Computed values

Formula, Symmetry, System, Method, Calculated direct band gap [eV], expt.
hexagonal gallium telluride, P6₃/mmc, +1.2% strain applied along the [11̄00] axis, SOGGA, 0.513, "GaTe (P63/mmc): smallest direct gap = 1.45 eV (film, optical transmission)"